ordered In0.25Al0.75As0.5Sb0.5 (space group R3m, #160) by PET-MAD-S 1.6 (machine-learned potential) => lowest ω_opt(Γ) (< 0 if imaginary) 37.89 cm⁻¹
AlCuPt (space group P-3m1, #164) by SevenNet-0 (machine-learned potential) => single-crystal elastic constant C11 205.2 GPa, single-crystal elastic constant C12 155.0 GPa, single-crystal elastic constant C13 116.9 GPa, single-crystal elastic constant C33 214.0 GPa, single-crystal elastic constant C44 13.26 GPa
magnesium telluride (space group R-3m, #166) by B1WC => calculated band-gap energy 2.87 eV [expt.: MgTe (F-43m): band gap 3.6 eV]
LiCaCoH6 (space group F-43m) by PBEsol+DMFT => maximum dynamically screened moment of a d shell in the paramagnetic state 0.000 Bohr magnetons, largest unscreened (instantaneous) d-shell local moment 1.183 Bohr magnetons
La2LuAlO6 (space group R-3) by PET-OMat-S (machine-learned potential) => single-crystal elastic constant C44 56.53 GPa, Poisson's ratio (Hill) 0.317, polycrystalline longitudinal sound velocity 5.702 km s⁻¹, isotropic aggregate VS 2.954 km s⁻¹, ΘD (elastic) 419.7 K
ordered Ga0.25Al0.75P0.75Sb0.25 (space group P3m1, #156) by MS2 => calculated direct band gap 0.312 eV
β-cristobalite silica (space group I-42d, #122), -2% uniaxial deformation along [110] by non-SCC DFTB (tight binding) => cell volume per atom 13.8 Å^3/atom [expt.: unstrained SiO2 (P3221): volume 12.54 Å³/atom (diffraction)]
half-Heusler PdSbY, (001) plane strained biaxially by -3.6% by r2SCAN => D_calc 7.694 g cm⁻³, average nearest-neighbor distance 2.815 Å, shortest center-to-vertex distance in the Pd coordination polyhedron 2.815 Å, first-shell Pd bond distance (max.) 2.815 Å, strain perpendicular to the (001) plane 3.520 %
Au2BrCs3 (space group Immm, #71) by vdW-DF3-opt2 (remark: without LO-TO splitting) => highest Γ-point phonon frequency 83 cm⁻¹
MnRh2Sb (space group Fm-3m, #225), at the lattice parameters of MnCo2Sb by PBEsol+SOC => mean density of states in a window of roughly ±0.2 eV centred on EF 0.913 states/eV per atom, highest spin moment of any atom 3.556 Bohr magnetons, maximum absolute local orbital moment 0.024 Bohr magnetons
RuTa2Ti2 (space group I4/mmm, #139), at the lattice parameters of Ti2Mo2Ru by r2SCAN => calculated band-gap energy 0.00 eV
Cu6GePd (space group P-6m2, #187) by MACE-MPA-0 (machine-learned potential) => VRH shear modulus G 37.96 GPa, aggregate Young's modulus Y (VRH) 103.8 GPa, single-crystal elastic constant C11 187.7 GPa, single-crystal elastic constant C12 115.8 GPa, single-crystal elastic constant C13 90.24 GPa, single-crystal elastic constant C33 207.5 GPa
AsF4Tl (space group C2, #5) by rSCAN => calculated band-gap energy 4.77 eV
Ag2AuRbS2 (space group C2/m, #12) by HSE12 => calculated band-gap energy 3.03 eV
CaCu2GaGe (space group I4mm, #107) by optB86b-vdW => heat of formation -0.37 eV atom⁻¹
C2Si2Ta3V (space group Pm, #6) by HSEsol+SOC => cell volume per atom 12.9 Å^3/atom
AlAs5Ga5P (space group P3m1, #156) by HLE17 => calculated band-gap energy 0.95 eV
CHf2N2Zr (space group I4/mmm, #139) by PBEsol => cell volume per atom 11.8 Å^3/atom
Cu3Au-type NiPt3 by optB88-vdW => cell volume per atom 14.7 Å^3/atom
Au6In (space group P4/mmm, #123), at the lattice parameters of Au6Ag by HSE06 => calculated band-gap energy 0.00 eV
ordered NaMg0.5Hg0.5F3 (space group R3, #146) by evGW0@r2SCAN => calculated direct band gap 7.165 eV
Ga2LuPd2 (space group I4/mmm, #139) by MS2 (remark: doubtful: it includes the strain energy of another functional's geometry) => heat of formation -0.75 eV atom⁻¹
ordered Sc3Bi2Se0.5S0.5 (space group C2/m, #12) by r2SCAN => calculated band-gap energy 0.00 eV
CsAgH3 (space group I4/mmm) by PET-OMat-S (machine-learned potential) => heat of formation -0.01 eV atom⁻¹